CN2Nb2Ta (space group Amm2, no. 38) was studied in HSE06 hybrid DFT (remark: doubtful: it includes the strain energy of another functional's geometry), where its enthalpy of formation equals -0.96 eV per atom.

CsH4P2Rb (space group Pm, no. 6) was studied in DFT-LDA (remark: doubtful), where its hole conductivity effective mass (directional harmonic mean) equals 0.863 m₀.

Within r2SCAN meta-GGA, Ca3ZnV2O8 (space group R-3m) is found to have an enthalpy of formation of -2.67 eV per atom.

In experiments on RbAgC2 (P4/mmm), the highest zone-centre phonon is 1961 cm⁻¹ (powder, Raman). Within r2SCAN meta-GGA, RbAgC2 (space group P4/mmm) (remark: without LO-TO splitting) is found to have a highest phonon wavenumber at q = 0 (without LO–TO splitting) of 2012 cm^-1.

Ag2HgGeS4 (space group I-42m) was studied in MS2, where its enthalpy of formation equals -0.17 eV per atom.

Within rVV10, AgBrCl (space group P2_1/m, no. 11) (uniaxial strain ∥ [010]: +1%) is found to have a min. optical phonon freq. at Γ (imag. as negative) of 29.98 cm^-1.

Within r2SCAN meta-GGA, AgFPbSe (space group P4/nmm, no. 129) (-0.5% (001) biaxial strain) is found to have a strain along the (001) plane normal of 0.667 %.

Within PET-OMat-S (machine-learned potential), AuI4Rb5 (space group I4/mmm, no. 139) (+0.5% (001) biaxial strain) is found to have an average volume per atom of 51.8 Å^3/atom.

NaLaOsH6 (space group F-43m) was studied in r2SCAN+rVV10+SOC, where its calculated band gap equals 2.62 eV.

Al2MgTe4 (space group P-42m, no. 111) was studied in r2SCAN meta-GGA, where its min. optical phonon freq. at Γ (imag. as negative) equals 64.44 cm^-1, its direction-averaged lattice contribution to the thermal conductivity at room temperature equals 7.614 W/(m·K), its phonon thermal conductivity κ_ph in the plane normal to c at room temperature equals 9.062 W/(m·K), its c-axis lattice thermal conductivity at room temperature equals 4.717 W/(m·K) and its isotopically pure lattice thermal conductivity κ_pure at room temperature, averaged over x, y and z equals 7.958 W/(m·K).

CaPd2Ti (space group P4/mmm, no. 123) (keeping the CaTiNi2 lattice) was studied in DFT-LDA, where its mean density of states in a window of roughly ±0.2 eV centred on E_F equals 0.983 states/eV per atom.

CdMgSSe (space group R3m, no. 160) (+1.5% (0001) biaxial strain) was studied in r2SCAN meta-GGA, where its min. optical phonon freq. at Γ (imag. as negative) equals 32.25 cm^-1, its one-third of the trace of the high-frequency dielectric tensor equals 4.929 and its orientationally averaged refractive index in the long-wavelength limit equals 2.220.